Calculated properties

r²SCAN gives the (100) surface of Ba2Sr3Pd (Immm) (6.6 Å film) a surface energy of 0.47 J/m².
HSE06 gives Al3 Ga1 In2 P6 (Pm, No. 6) a calculated widest gap near the Fermi level of 2.202 eV and a calculated gap between filled and empty levels of 2.202 eV.
HISS+SOC predicts that the (11-20) surface of CdSnO3 (R3c) (5.5 Å film) has a calculated smallest direct gap of 3.233 eV. When bulk CdSnO3 (Pnma) is measured, the band gap is 3.0 eV (powder).
PET-OMat-S (machine-learned potential) gives Ge substituting for N in MnCN2 (R-3m) (1 in 16) a substitution energy of 3.81 eV.
WC gives Al4 Ga1 La3 O12 (Cm, No. 8) (remark: doubtful: it includes the strain energy of another functional's geometry) an energy of mixing from LaAlO3 and GaAlO3 in the P21/m structure of 48.21 meV/atom.
HSE06 gives Au12 Cu3 Zn1 (P4/mmm, No. 123) (remark: doubtful) a density of states within about 0.4 eV of the Fermi level of 0.272 states/eV per atom.
LDA predicts that the Co1 Fe2 Ni1 (112̄0) surface (R3m, No. 160) (t_film = 7.4 Å) (remark: doubtful: the cells may differ in a second way, such as a distortion that only some of them made, so their differences needn't come from the stated change) has a work function of 3.96 eV.
PBEsol gives Al2 C3 Nb2 (C2/m, No. 12) a transverse speed of sound in a polycrystal of 3.984 km/s and an elastic Debye temperature of 586.1 K.
r²SCAN predicts that V8Au (I4/mmm) has a lattice constant a of 8.923 Å, a lattice constant c of 3.086 Å, a density of 8.170 g/cm³, a mean distance to the nearest neighbour of 2.538 Å and a shortest distance between two atoms of 2.452 Å.
LDA gives the (110) surface of K3ReH6 (Fm-3m) (9.0 Å film) (remark: doubtful: it includes the strain energy of another functional's geometry) a surface energy of 0.34 J/m².
HSE12 gives the (100) surface of SrLaNiO4 (I4mm) (7.6 Å film) a calculated band gap of 0.00 eV.
PBEsol predicts that a neutral Zn vacancy (next to 1 Ga and 2 Zn) in Hf2Zn3Ga (Pmm2) (36-atom cell) has a density of states within about 0.4 eV of the Fermi level of 0.486 states/eV per atom.